r2SCAN meta-GGA run on Ba2Au2BiSb [P-6m2] finished: E_form = -1.00 eV per atom
r2SCANh run on ordered AgTa0.5Nb0.5O3 [R3] finished: V/N = 12.1 A^3/atom
r2SCAN meta-GGA run on Be2Mn2Th [I4/mmm] finished: V/N = 16.4 A^3/atom
r2SCAN meta-GGA run on ScTi2BeC4 [Immm] finished: V/N = 9.7 A^3/atom
r2SCAN+U run on FeNi4O5 [I4/m] finished: V/N = 9.4 A^3/atom
r2SCAN meta-GGA run on H7Na3Pd [R-3m] finished: V/N = 11.1 A^3/atom
an independent-particle absorption spectrum (r2SCAN+rVV10, shifted to HSE06's gap) run on I6PtSn [R3], gap: HSE06, wavelength: 589, thickness: 500 finished: computed energy of the absorption threshold above the fundamental gap = 0.27 eV, polarization anisotropy of the absorption onset = 0.06 eV, absorption coefficient at 589 nm = 22.07 per μm, theoretical maximum solar cell efficiency for a film 500 nm thick = 24.0 %, real refractive index (589 nm) = 3.66, birefringence (λ = 589 nm) = 0.605
r2SCAN+U run on Fe3V5O12 [P1] finished: E_form = -2.21 eV per atom
HSEsol run on MgAl2S4 [Fd-3m] finished: V/N = 18.4 A^3/atom [lab value: MgAl2S4 (Pnma): volume 19.10 Å³/atom (diffraction)]
r2SCAN meta-GGA run on LaIrTe [Pnma] finished: net magnetization = 0.00 Bohr magnetons per atom
r2SCAN meta-GGA run on Cu3Re4O12 [Im-3] finished: V/N = 10.7 A^3/atom
G0W0@r2SCAN run on Cu3Sb4Sc3 [I-43d] finished: computed smallest vertical QP gap minus fundamental QP gap (G₀W₀ without e–h interaction) = 0.06 eV
r2SCAN meta-GGA run on InLu2Ni [Fm-3m] finished: net magnetization = 0.00 Bohr magnetons per atom
r2SCAN meta-GGA run on NiGaSi [I4/mmm] finished: V/N = 13.7 A^3/atom
a learned potential, on a structure that the potential relaxed and DFT didn't run on FeCo2Be [Fm-3m] finished: MLIP-relaxed volume (no DFT relaxation) = 10.09 A^3/atom, MLFF formation energy E_form of the MLFF-optimised structure without DFT re-optimisation = -0.152 eV per atom, ΔE_MLIP vs. competing phases (MLIP-relaxed, not DFT-relaxed) = 41 meV atom⁻¹
r2SCAN meta-GGA run on L21 Fe2GaTi finished: E_form = -0.19 eV per atom
r2SCAN+U run on EuLiN [P4_2/mmc] finished: divalent-to-trivalent valence transition energy = 0.32 eV per ion, (V_divalent − V_trivalent)/V_divalent = 8.1 %
r2SCAN with spin-orbit coupling run on La2Mg3Sb4 [P-3m1] finished: energy separation between the valence-band maximum and the split-off band in r2SCAN = 0.540 eV, VBM spin splitting (r2SCAN) = 0.000 meV, Rashba spin-orbit coupling strength at the top of the valence band in r2SCAN = 0.00 eV Å, r²SCAN spin-splitting energy ΔE at the CBM = 0.000 meV, Rashba coupling strength α_R at the bottom of the conduction band in r2SCAN = 0.00 eV Å
r2SCAN+U run on FeO3Sc [P6_3/mmc] finished: shear modulus = 82 GPa, Young's modulus = 216 GPa
r2SCAN+U run on Al3MoO6 [R32] finished: computed band gap = 3.06 eV
r2SCAN+rVV10 run on LiH6AsO6 [P31c] finished: E_form = -1.30 eV per atom
r2SCAN meta-GGA run on CaTiS2 [R-3m] finished: largest atom-resolved magnetic moment = 1.27 Bohr magnetons, spontaneous magnetization = 0.00 T
an optimally tuned hybrid (PBE-based, with a spin-orbit correction) run on ordered Mg0.25Zn0.75Se [I-42m] finished: computed band gap indirectness (E_dir − E_g) from the optimally tuned hybrid = 0.00 eV
r2SCAN+U+rVV10 run on Br4CrCs2 [Cmce] (remark: the magnetic order is undecided) finished: net magnetization = 0.57 Bohr magnetons per atom